Bi2Se3 (Pnma), -3% biaxial strain in the (010) plane; DFT (LDA); average volume per atom: 26.2 A^3/atom; vs experimental value: unstrained Bi2Se3 (Pnma): volume 28.11 Å³/atom (diffraction)